Computed values

Compound	Space group	Theory	Result	experimental value
B2NP	P3m1	GFN1-xTB (tight binding)	electron band mass 0.74 m_e	-
ZnTe	F-43m	revPBE	direction-averaged hole mass m_h (harmonic mean) 0.201 m_e	hole mass 0.65 m_e (zincblende)
sodium telluride	Fm-3m	GW (G₀W₀@PBE)	computed lowest direct bandgap 3.558 eV	-
sodium hydride	Fm-3m	PBE	mean atomic volume 14.1 Å^3/atom	volume 14.53 Å³/atom (diffraction)